Simulation summary

Compound  Space group  Case  Functional  Remark  Result  measured
Zn3MgC4N8  R-3m  -  PET-OMat-S (machine-learned potential)  -  energy of formation -0.24 eV/atom  -
SnAg2Pd9  P4/mmm  neutral Pd vacancy (site 3 of 4), 24-atom cell  r2SCAN-L  -  density of states within about 0.4 eV of the Fermi level 0.831 states/eV per atom  -
(100) Pb2SeTe surface  Pmn21  11.1 Å film  LDA  doubtful: the cells may differ in a second way, such as a distortion that only some of them made, so their differences needn't come from the stated change  calculated band gap 0.55 eV  bulk PbSe0.5Te0.5 (alloy, Fm-3m): band gap 0.3 eV (300 K, optical gap)
lutetium(III) fluoride  Pm-3m  neutral Lu vacancy, 32-atom cell, Lu-rich  PET-OMat-S (machine-learned potential)  -  defect formation energy 19.65 eV  -
CuAu3Hf2  -  (110)-oriented slab, about 7 Å thick  r2SCAN  -  work function 4.44 eV  -
InSbS  C2/m  two-dimensional (2D) nanosheet, 1 layer  HSE06+D3  -  calculated smallest direct gap 2.588 eV  -
Zn5Pt6Zr  C2/m  neutral Pt vacancy (next to 4 Pt, 7 Zn and 1 Zr), 36-atom cell  r2SCAN  -  density of states within about 0.4 eV of the Fermi level 0.269 states/eV per atom  -
YSO  Cmce  neutral O vacancy, 36-atom cell, from the pure elements  r2SCAN+rVV10  -  defect formation energy 6.97 eV  -